Simulation summary

Formula; Symmetry; System; measured; Functional; Volume per atom [A^3/atom]
Cu6TiWTe8; F-43m, no. 216; -; -; HSE; 26.9
HfTa2VRe4; R-3m, no. 166; -; -; r²SCAN; 15.9
AlTiTaO6; P42nm; -; -; r2SCAN+U; 10.3
Li2TaIrTe4; P-3m1, no. 164; no spin; -; r²SCAN; 22.9
WSI; F-43m, no. 216; -; -; r²SCAN; 23.7
LiAl4O5(OH)3; P21/m; -; -; r²SCAN; 7.8
HgCdZn; P3m1; -; -; r2SCAN+rVV10; 19.8
Y2Tc3Rh; P6_3/mmc, no. 194; -; -; GGA-PBEsol; 17.7
Bi2AsTe2SI3; P3m1, no. 156; -; -; rev-vdW-DF2; 34.2
Ca4Tm9H4O8F15; P2_1/m, no. 11; -; -; r²SCAN; 12.6
CuPt2GaO6; C2/m, no. 12; -; -; r2SCAN+U; 13.8
Pt2WO4; C2/c, no. 15; -; -; r²SCAN; 12.5
LiYPt2; Fm-3m; -; -; r²SCAN; 17.9
SrGa2Si4; Cmc2_1, no. 36; -; -; r²SCAN; 20.6
Hf4O; P-3m1, no. 164; -; -; GGA-PBEsol; 17.9
Os2TaAl; Fm-3m, no. 225; -; -; HSE; 14.7
NaBiTe2; Fd-3m; -; -; r2SCAN+rVV10; 32.1
Mn5Ti3Ge2O20; P2/c, no. 13; -; -; r2SCAN+U; 9.5
AgPbBiSe3; Imm2, no. 44; -; -; r2SCAN+rVV10; 25.9
Zr2VCo2; Immm, no. 71; -; -; revTPSS; 15.5
SbSiSe3; R-3, no. 148; -; -; HSE06+D3; 24.8
InGa7N8; Cm, no. 8; -; -; r²SCAN; 11.9
AgPtRhO4; P2/m, no. 10; -; -; r²SCAN; 14.6
Ca2YC6; I4/mmm, no. 139; -; -; r²SCAN; 14.9
RuOCl4; I4, no. 79; -; -; optB86b-vdW; 23.6
GeO2; I4_1/amd, no. 141; -; GeO2 (P42/mnm): volume 9.22 Å³/atom (diffraction); r²SCAN; 10.3
Ca2PbTi2Ta2O12; P1; -; -; r²SCAN; 12.4
Rh2Ir; I4_1/amd, no. 141; -; -; r²SCAN; 13.9
TlGe2Te3; P-31m, no. 162; -; -; r2SCAN+rVV10; 33.2
SiB4O8; I-42m, no. 121; -; -; r²SCAN; 14.4
NH4In4I5; P-4, no. 81; -; -; r2SCAN+rVV10; 26.4
HgCdTe2; R3m; -; -; r²SCAN; 35.5